Ti8O15 (P-1): theory against experiment

Volume
- calculated, r²SCAN+U: 10.62 Å³/atom
- calculated, DFT-r2SCAN: 10.52 Å³/atom
- measured: 10.51 Å³/atom (diffraction)
- measured: 10.52 Å³/atom (diffraction)

Formation energy
- calculated, DFT-HSE06: -3.174 eV/atom
- calculated, DFT-r2SCAN: -3.3 eV/atom
- calculated, r²SCAN+U: -3.268 eV/atom
- calculated, SevenNet-0 (machine-learned potential): -3.056 eV/atom
- measured: -7105 kJ/mol, or -3.2017 eV/atom (formation enthalpy, 298 K)